DFT results

| Compound | Space group | Case | Method | Remark | Result | expt. |
|---|---|---|---|---|---|---|
| ordered Sc₀.₂₅In₀.₂₅Ga₀.₅N | R-3m, no. 166 | (0001) in-plane biaxial strain of +2.4% | HSE06 | - | computed E_g^dir 2.645 eV | - |
| TiWGe (titanium tungsten germanide) | I4mm, no. 107 | - | PBEsol | - | Debye characteristic temperature from elastic data 409.2 K | - |
| Au₃NbSe₃Te | R3m, no. 160 | - | WC | doubtful: it includes the strain energy of another functional's geometry | ΔE_f -0.27 eV atom⁻¹ | - |
| KHI₂ | I4/mcm, no. 140 | (001) in-plane biaxial strain of +3% | PBEsol | without LO-TO splitting | maximum zone-center phonon frequency (no LO-TO splitting) 860 1/cm | - |
| LaCuS₂ (lanthanum copper sulfide) | P3m1, no. 156 | under 1 GPa | r2SCAN | - | atomic volume 22.4 Å³ per atom | LaCuS2 (P21/c) at ambient pressure: volume = 20.86 Å³/atom (diffraction) |
| Nb-Pt compound NbPt | Amm2, no. 38 | +1% [001] uniaxial strain, lateral dimensions fixed | PBEsol | - | density of states within about 0.2 eV of the Fermi energy 1.109 states/eV per atom; E_strained − E_unstrained 1.651 meV atom⁻¹; uniaxial stress σ (positive in tension) 2.986 GPa | - |
| In₃Al₃N₅Sb | Cm, no. 8 | - | PBEsol | - | atomic volume 14.9 Å³ per atom | - |
| GeSiC3 | R-3m | - | optB88-vdW | - | ΔE_f 0.44 eV atom⁻¹ | - |
| Mg₄SnZnO₆ (magnesium tin zinc oxide) | P-3m1, no. 164 | - | PBEsol | - | bulk modulus B_0 150 GPa | - |
| Ca-Lu-Rh compound CaLuRh₂ | Cmmm, no. 65 | - | r2SCAN+D3(BJ)-ATM | - | atomic volume 18.9 Å³ per atom | - |
| In₅GaN₅As | P3m1, no. 156 | - | r2SCAN | - | ΔE_f -0.04 eV atom⁻¹ | - |
| DyCoSi₃ (dysprosium cobalt silicide) | I4mm, no. 107 | keeping the DyIrSi₃ lattice | LDA+U | - | density of states within about 0.2 eV of the Fermi energy 0.368 states/eV per atom; spin polarization near the Fermi level -12.20 %; highest spin magnetic moment among all atomic sites 4.911 μB | - |